First-principles data

With r2SCAN+rVV10, we obtain for tetragonal SrCrF4 in I4/mcm, no. 140 a calculated E_g of 2.58 eV.
With r2SCAN, we obtain for triclinic Ba3Al2O6 in P-1, no. 2 a ρ of 4.70 g/cm3 and an E_coh per atom of 5.85 eV per atom.
With r2SCAN, we obtain for TiFeH4 in Cmcm a ρ of 4.60 g/cm3, an E_coh per atom of 3.23 eV per atom and a density of states at the Fermi energy of 0.16 per eV per atom.
Calculations on RbCuBr3Cl in C2 with HSE06 yield a calculated E_g of 1.36 eV.
Calculations on tetragonal Li2AgAsSe4 in I-42m, no. 121 with r2SCAN yield a ΔH_f of -0.60 eV per atom.
Calculations on monoclinic RbSiH3 in P2_1/m, no. 11 with r2SCAN yield a mean atomic volume of 18.3 Å3/atom.
Calculations on monoclinic Na3MgAsS in P2_1/m, no. 11 with HSE06 yield a calculated E_g of 1.68 eV.
Calculations on rhombohedral Li7NbO6 in R3, no. 146 with r2SCAN (remark: the crystal is unstable) yield an oxidative stability limit versus lithium of 2.53 V, a reduction limit V_red (vs. Li) of 0.86 V and a voltage window width ΔV (vs. Li) of 1.66 V.
Calculations on tetragonal Cs2InPb4 in I422, no. 97 with HSE06 yield a calculated E_g of 0.99 eV.
Calculations on NiAs-type VP (double counting: fixed, kelvin: 600) with PBEsol+DMFT at 600 K with a fixed double counting, paramagnetic yield a DMFT bandgap E_g in the PM phase of 0.0 eV, a m*/m_band (DMFT) of 1.4, a DMFT Sommerfeld coefficient C_el/T per formula unit of 5.0 mJ/(mol K²), a maximum single-axis long-lived local moment of the paramagnetic phase from DMFT of 0.4 μB and a largest instantaneous local magnetic moment along one axis from DMFT of 1.88 μB.
Calculations on LiNiH2 in R-3m with r2SCAN yield a ρ of 4.14 g/cm3, a formation energy with respect to competing phases of 92 meV per atom, an E_coh per atom of 2.93 eV per atom and a density of states at the Fermi energy of 0.20 per eV per atom.
With r2SCAN, we obtain for LiCa2AlSi2 in Pmc21 a K_0 of 54 GPa.
Calculations on LiGaO2 in Pna21 with HSE06 yield a mean atomic volume of 10.8 Å3/atom. Measurements on LiGaO2 (Pna21) find a volume of 10.75 Å³/atom (diffraction).
With r2SCAN, we obtain for ZrPbGeTe in P4/nmm a mean atomic volume of 26.0 Å3/atom.
Calculations on Mn2BeB2 in Cmcm with r2SCAN yield a ΔH_f of -0.22 eV per atom.
With r2SCAN+U, we obtain for tetragonal Li2NiAuO4 in I4/mmm, no. 139 a largest site-resolved magnetic moment of 1.68 μB, a magnetization of 0.00 T, a spin polarization ratio at the Fermi energy (absolute value) of 0.0 % and an energy of the lowest non-ferromagnetic order relative to the ferromagnetic state of -46.7 meV per magnetic atom.
Calculations on AlOs2O6 in P21/m with r2SCAN yield a ρ of 9.41 g/cm3, a formation energy with respect to competing phases of 238 meV per atom, an E_coh per atom of 5.55 eV per atom and a density of states at the Fermi energy of 0.28 per eV per atom.
Calculations on hexagonal BaIn2As2 in P6_3/mmc, no. 194 with r2SCAN+rVV10 yield a modulus of rigidity of 30 GPa and a Young's modulus of elasticity of 76 GPa.
Calculations on AlSi2O5(OH) in P1 (no spin) with r2SCAN+D4 yield a ΔH_f of -2.75 eV per atom. In experiments on Al2Si4O10(OH)2 (pyrophyllite, P-1), the formation enthalpy is -5628.8 kJ/mol, or -2.9169 eV/atom (298.15 K).
Calculations on BaCdCo2O5 in P4mm with r2SCAN+U yield a largest site-resolved magnetic moment of 2.76 μB, a magnetization of 0.12 T, a spin polarization ratio at the Fermi energy (absolute value) of 51 % and an energy of the lowest non-ferromagnetic order relative to the ferromagnetic state of -74 meV per magnetic atom.
Calculations on monoclinic (SBr3)(BBr4) in Pc, no. 7 with r2SCAN+rVV10 yield a ΔH_f of -0.24 eV per atom.
Calculations on K2Cu2SnSe4 in Ibam with PBE yield a calculated E_g of 0.32 eV.
With HSE06, we obtain for trigonal RbAgCrO4 in P31c, no. 159 a calculated E_g of 3.57 eV.
Calculations on orthorhombic LuNiSi3 in Cmmm, no. 65 with r2SCAN yield a K_0 of 133 GPa.
Calculations on α-PbSnF4 in P4/nmm with optB86b-vdW yield a mean atomic volume of 16.2 Å3/atom.
Calculations on cubic Sr6Sn2OF in Fm-3m, no. 225 with r2SCAN yield a modulus of rigidity of 26 GPa and a Young's modulus of elasticity of 64 GPa.
With HSE06, we obtain for LuGaO3 in P63/mmc a ΔH_f of -2.81 eV per atom.
Calculations on rhombohedral MgWMoO7 in R3, no. 146 with r2SCAN+U yield a mean atomic volume of 19.2 Å3/atom.
With r2SCAN, we obtain for UFeB2 in Pnma a ΔH_f of -0.30 eV per atom.
Calculations on rhombohedral LiV3O6 in R3, no. 146 with r2SCAN yield a calculated E_g of 0.00 eV.
With HSE06, we obtain for monoclinic TlAl3Te5 in P2_1, no. 4 a calculated E_g of 1.53 eV.
Calculations on rhombohedral LaLuN2 in R-3m, no. 166 with HSEsol yield a mean atomic volume of 15.5 Å3/atom.